Simulation summary

According to GGA-PBE, Sr2ZrTiO6 (No. 38) (input structure: Amm2 (No. 38)) has a lowest q = 0 optical phonon frequency ν_opt (minus sign if imaginary) of 67.11 cm⁻¹.
According to LDA, Ti2CuAl (No. 123) (ε_biax = +0.5% in the (001) plane) has a density of states within about 0.2 eV of the Fermi energy of 0.999 states/eV per atom.
At the PBE+U level, NiTeO3F (No. 14) shows an average volume per atom of 12.2 Å³ per atom.
According to MACE-MPA-0 (machine-learned potential), NbO (No. 221) (ε_biax = +2% in the (001) plane) (remark: without LO-TO splitting) has a highest-frequency Γ mode without LO–TO splitting of 463 cm⁻¹.
At the r²SCAN level, ordered Ga0.5Al0.5P (No. 8) (uniaxial strain ∥ [010]: +1.2%) shows a unit-cell parameter a of 14.30 Å, a unit-cell edge length b of 3.900 Å, a unit-cell parameter c of 9.178 Å, a ρ of 3.212 g/cm3, a mean nearest-neighbour distance of 2.364 Å and a min. Al–1NN distance of 2.360 Å.
At the r2SCAN+D3(BJ) level, HfSSe (No. 156) (ε_biax = +1.5% in the (0001) plane) shows a directionally averaged hole effective mass (harmonic mean) of 0.299 m0, an elastic strain energy of 5.095 meV/atom and an average in-plane stress (σxx + σyy)/2 (tensile > 0) of 2.346 GPa.
According to GGA-PBEsol, CsAu3Se2 (P-3m1) has an electron effective mass m* of 0.33 m0.
At the GGA-PBE level, InBiS2 (P-6m2) shows an average volume per atom of 30.4 Å³ per atom.
According to GGA-PBE, ordered Sc0.5Ga0.5N (No. 166) has a ρ of 5.586 g/cm3, a mean nearest-neighbour distance of 2.186 Å, a unit-cell parameter a of 3.138 Å, a unit-cell parameter c of 14.93 Å and a mean distance between the gallium site and the 6 closest atoms of 2.174 Å.
According to PET-OMat-S (machine-learned potential), YSc4InN6 (No. 99) has an elastic constant C44 of 125.2 GPa.
At the PET-OMat-S (machine-learned potential) level, Fe9Ga2Si (No. 139) shows an average volume per atom of 11.5 Å³ per atom.
At the PET-OMat-S (machine-learned potential) level, ZrNbCN (R3m) shows an average volume per atom of 11.9 Å³ per atom.
As measured, unstrained SiSe2 (Ibam) has a volume of 28.28 Å³/atom (diffraction). At the r2SCAN+rVV10 level, orthorhombic SiSe2 (Ibam) (-1.5% biaxial strain in the (001) plane) shows an average volume per atom of 27.1 Å³ per atom.
According to GGA-PBE, ordered In0.2Al0.8P (No. 160) (uniaxial strain ∥ [0001]: +1%) has a calculated electronic band gap of 1.15 eV.
At the r²SCAN level, AgGaSn (No. 107) shows a density of states within about 0.2 eV of the Fermi energy of 0.381 states/eV per atom.
According to AM05, Pb9Si7 (No. 8) (fixed Sn9Si7 cell) has a density of states within about 0.4 eV of the Fermi energy of 0.469 states/eV per atom.
According to GGA-PBEsol, Cu3S2Se (No. 187) has an average volume per atom of 17.3 Å³ per atom.
According to MACE-MPA-0+D3(BJ) (machine-learned potential), In4TeSe2S (No. 160) (ε_biax = -0.75% in the (0001) plane) has an elastic strain energy of 0.755 meV/atom and an average in-plane stress (σxx + σyy)/2 (tensile > 0) of -0.542 GPa.
At the MACE-MPA-0 (machine-learned potential) level, ZrP2 (No. 191) shows a formation enthalpy of -0.35 eV per atom.
According to LDA, YScGa2N4 (No. 166) has a directionally averaged hole effective mass (harmonic mean) of 0.488 m0.
In the lab, BaIrO3 (9R, C2/m) shows an optical gap of 0.15 eV (single crystal, approximate, gap opening below the 180 K magnetic transition). At the r2SCAN+SOC level, BaIrO3 (Pm-3m) shows a calculated electronic band gap of 0.00 eV.
According to GGA-PBE, In4AsN3 (No. 215) (uniaxial strain ∥ [001]: +1.5%) has a ρ of 6.311 g/cm3, a mean nearest-neighbour distance of 2.281 Å, a min. As–1NN distance of 2.521 Å, a maximum first-shell bond length around arsenic of 2.521 Å and a mean transverse strain ε_trans of -0.583 %.
In the lab, MgCr2O4 (Fd-3m) shows a volume of 10.33 Å³/atom (diffraction). At the MACE-MPA-0 (machine-learned potential) level, MgCr2O4 (Fd-3m) (remark: not the ground state) shows an average volume per atom of 10.9 Å³ per atom.
According to GGA-PBEsol, In2AlGaO6 (No. 44) has an electron effective mass m* of 0.31 m0.
According to optB88-vdW, MoSi2-type Zr2Pd has an elastic constant C13 of 106.6 GPa, an elastic constant C33 of 152.1 GPa, an elastic constant C44 of 62.17 GPa, a VRH Poisson's ratio of 0.335, a polycrystalline longitudinal sound velocity of 4.926 km s⁻¹ and a transverse sound velocity vt of the polycrystalline aggregate of 2.454 km s⁻¹.
Experimentally, ZnTe (F-43m) has a volume of 28.22 Å³/atom (diffraction). At the SevenNet-l3i5 (machine-learned potential) level, ZnTe (No. 216) shows an average volume per atom of 29.6 Å³ per atom.
At the SevenNet-l3i5 (machine-learned potential) level, Sr2HfZrO6 (No. 12) shows an average volume per atom of 14.2 Å³ per atom.
At the GGA-PBEsol level, In4Ga3P6As (R3m) shows an average volume per atom of 23.5 Å³ per atom.
At the GGA-PBE level, Y2MnSe4 (Fd-3m) (on the lattice of Y2ZnSe4) shows a net magnetic moment μ of 0.71 μB/atom.
At the GGA-PBE level, ordered Ge0.5Si0.5O2 (No. 82) shows a lowest q = 0 optical phonon frequency ν_opt (minus sign if imaginary) of 144.6 cm⁻¹, an orientationally averaged electronic relative permittivity εr,∞ of 2.474, a direction-averaged n(0) of 1.573 and a birefringence (ne − no) of 0.013.
According to r²SCAN, YAl5N6 (No. 164) has a calculated direct gap Eg,dir of 1.601 eV.
Experimentally, HgO (Pnma) has a formation enthalpy of -90.46 kJ/mol (yellow, 298 K). According to MACE-MPA-0+D3(BJ) (machine-learned potential), montroydite (HgO) (No. 62) has a formation enthalpy of -0.46 eV per atom.